Simulation summary

DFT (r2SCAN) run on magnesium germanium nitride (space group P3m1), +1.5% uniaxial strain along [0001] finished: frequency of the lowest Γ-point optical mode (negative values denote imaginary frequencies) = 164.3 cm-1
PET-OMat-S (machine-learned potential) run on ordered PbS0.5Se0.5 (space group R-3m), at 1.5 GPa finished: frequency of the lowest Γ-point optical mode (negative values denote imaginary frequencies) = 51.83 cm-1
Stillinger-Weber (force field) run on Zn2Cd2S3Se (space group P3m1) finished: frequency of the lowest Γ-point optical mode (negative values denote imaginary frequencies) = 56.12 cm-1
DFT (PBE) run on Al2InPAs2 (space group Imm2), on the lattice of GaAl2PAs2 finished: frequency of the lowest Γ-point optical mode (negative values denote imaginary frequencies) = 69.38 cm-1
DFT (PBEsol) run on SnPbSeTe (space group R3m) finished: frequency of the lowest Γ-point optical mode (negative values denote imaginary frequencies) = 41.50 cm-1
DFT (PBEsol) run on ZnPbSSe (space group P3m1) finished: frequency of the lowest Γ-point optical mode (negative values denote imaginary frequencies) = -26.88 cm-1
PET-OMAD-S (machine-learned potential) run on ordered Cd0.5Hg0.5Te (space group P3m1), -3% uniaxial strain along [11-20] finished: frequency of the lowest Γ-point optical mode (negative values denote imaginary frequencies) = 20.27 cm-1
MACE-MPA-0 (machine-learned potential) run on SnTiO (space group P3m1) (remark: doubtful: it relaxed to a cell whose proportions differ from the given one's by over 8%) finished: frequency of the lowest Γ-point optical mode (negative values denote imaginary frequencies) = 74.26 cm-1
PBEsol+D3(BJ) run on w-boron nitride finished: frequency of the lowest Γ-point optical mode (negative values denote imaginary frequencies) = 469.3 cm-1, average high-frequency dielectric constant = 4.625 [experiment: BN (cubic, F-43m): electronic permittivity = 4.5 (300 K)]
GFN1-xTB (tight binding) run on CuPt-type In0.5Ga0.5P, +1.5% uniaxial strain along [0001] finished: frequency of the lowest Γ-point optical mode (negative values denote imaginary frequencies) = 55.91 cm-1
DFT (r2SCAN) run on SrKCO3F (space group P-6m2), +4.5% uniaxial strain along [0001], other dimensions held finished: frequency of the lowest Γ-point optical mode (negative values denote imaginary frequencies) = 69.73 cm-1, average high-frequency dielectric constant = 2.209, mean long-wavelength refractive index = 1.486, refractive index difference n_e − n_o = -0.109 [experiment: unstrained SrKCO3F (P-6m2): size of the birefringence = 0.1049 (at 1064 nm, refractive indices measured at five wavelengths)]
DFT (r2SCAN) run on ordered In0.75Ga0.25Se (space group I-42m), +1% biaxial strain in the (001) plane finished: frequency of the lowest Γ-point optical mode (negative values denote imaginary frequencies) = -42.68 cm-1